Computed values

1. zinc(II) sulfide (P63mc), +1.5% strain applied along the [0001] axis: PBEsol mean electron effective mass 0.17 m_e; vs measured: unstrained ZnS (F-43m): electron mass 0.2 m_e (infrared cyclotron resonance in pulsed fields)
2. Sr2ZrSnO6 (Fm-3m): PBEsol mean electron effective mass 0.37 m_e
3. Bi3AsSe6, atomically thin sheet: r²SCAN mean electron effective mass 0.14 m_e
4. Zn2Ga3AlO8 (R-3m), (0001) plane strained biaxially by +0.75%: PBEsol mean electron effective mass 0.26 m_e
5. SrMgS2 (R-3m): PBEsol mean electron effective mass 0.42 m_e
6. MgAl2SnO6 (R32): SCAN mean electron effective mass 0.36 m_e
7. BaPbZr2O6 (P4/mmm): PBE mean electron effective mass 0.90 m_e
8. ScInN2 (C2/m), (001) plane strained biaxially by +1.5%: r²SCAN mean electron effective mass 0.19 m_e
9. Al3InN4 (Cm): r²SCAN mean electron effective mass 0.26 m_e
10. ScYO3 (P63/mmc): PBEsol mean electron effective mass 0.51 m_e
11. In2GaAlAs3P (Cm), (001) plane strained biaxially by +2.4%: PBEsol (remark: doubtful: the gap is so narrow that the bands may be inverted) mean electron effective mass 0.03 m_e
12. Cu3In2AlO6 (C2/m), +1.5% biaxial strain in the (010) plane: PBE mean electron effective mass 0.51 m_e